Simulation summary

CrPd2 (P21/m), ε_biax = +2.4% in the (001) plane by rMS-RPBEl -> total magnetic moment per atom 0.0 μB/atom
MnFe3Al2 (Cmmm), pressurized to 8 GPa by DFT (PBEsol) -> total magnetic moment per atom 0.2 μB/atom
CoIr3 (I4/mmm), in the CoPt3 lattice by HISS -> total magnetic moment per atom 0.7 μB/atom
LaFeN2 (P3121) by OFR2 -> total magnetic moment per atom 0.4 μB/atom
Ti2FeN (P63/mmc) by DFT (LDA) -> total magnetic moment per atom 0.0 μB/atom
Mn2CuIn (F-43m) by PBEsol+SOC -> total magnetic moment per atom 0.1 μB/atom
RuNi2Pt2Pd (P4/mmm), ε_biax = -2% in the (001) plane by DFT (r2SCAN) -> total magnetic moment per atom 0.4 μB/atom
NbCo2Pt (Fm-3m) by AM05+SOC -> total magnetic moment per atom 0.2 μB/atom
Hf3VO8 (P-4m2) by optB88-vdW -> total magnetic moment per atom 0.1 μB/atom
Co5Ge (Cmmm) by DFT (LDA) -> total magnetic moment per atom 0.8 μB/atom
Mn3Ga (P63/mmc) by WC -> total magnetic moment per atom 0.8 μB/atom; vs measured: Mn3Ga (D0_22, I4/mmm): saturation moment per atom = 0.1 μB
MnTe (F-43m), +1.5% biaxial strain in the (111) plane, other dimensions held by hybrid DFT (HSE06) -> total magnetic moment per atom 2.5 μB/atom
PbGd2NiO5 (Immm) by hybrid DFT (HSE06) -> total magnetic moment per atom 1.8 μB/atom
PbMn2Cl6 (P-31m), [0001] axis strained uniaxially by +2% by hybrid DFT (HSE06) -> total magnetic moment per atom 1.1 μB/atom
cubic cobalt(II) oxide (Fm-3m), ε_biax = -0.8% in the (110) plane by DFT (PBEsol) (remark: not the ground state; doubtful) -> total magnetic moment per atom 1.3 μB/atom
ScCu2TaO6 (R3) by MGGAC -> total magnetic moment per atom 0.0 μB/atom
Rh7Ni2 (P-31m) by HISS -> total magnetic moment per atom 1.3 μB/atom
MoRuCoAl (Pmmm), in the TaRuCoAl lattice by hybrid DFT (HSE06) -> total magnetic moment per atom 0.5 μB/atom
Ir5Co7 (P3m1) by DFT (LDA) (remark: not the ground state) -> total magnetic moment per atom 1.0 μB/atom
Fe2PtNi9 (P4/mmm) by PBEsol+SOC -> total magnetic moment per atom 1.0 μB/atom
MnRuCl6 (C2/m) by r²SCAN+rVV10 -> total magnetic moment per atom 0.9 μB/atom
U2Cu4P5 (I4/mmm) by DFT (PBEsol) -> total magnetic moment per atom 0.2 μB/atom
CrV2MoO6 (R3), ε_biax = -2.4% in the (0001) plane by DFT (r2SCAN) (remark: doubtful) -> total magnetic moment per atom 0.1 μB/atom
α-Sr2VO4 (I4/mmm), ε_biax = -0.5% in the (100) plane by DFT (LDA) -> total magnetic moment per atom 0.1 μB/atom
CrTe2 (C2/m), spins parallel by DFT (PBEsol) -> total magnetic moment per atom 0.8 μB/atom; vs measured: CrTe2 (P-3m1): saturation moment per atom = 0.7 μB (magnetisation)
manganese(II) oxide (R-3m), ε_biax = -1.2% in the (0001) plane by DFT (r2SCAN) -> total magnetic moment per atom 0.0 μB/atom
Fe3Pt2Ni (C2/m) by DFT (PBEsol) -> total magnetic moment per atom 1.6 μB/atom
Ru5Ir2Si2Ge2 (P3m1) by mBEEF -> total magnetic moment per atom 0.2 μB/atom
GdCoPbSi2 (Aem2), at 2.5 GPa by BEEF-vdW -> total magnetic moment per atom 1.4 μB/atom
AlB2-type chromium diboride (P6/mmm), (0001) in-plane biaxial strain of +3%, no out-of-plane cell relaxation by PBEsol+SOC -> total magnetic moment per atom 0.2 μB/atom
Cu2Cr3SbSe8 (R-3m), 120° magnetic order by hybrid DFT (HSE06) -> total magnetic moment per atom 0.0 μB/atom
MoCo5Pt6 (Immm) by MS-B86bl -> total magnetic moment per atom 0.8 μB/atom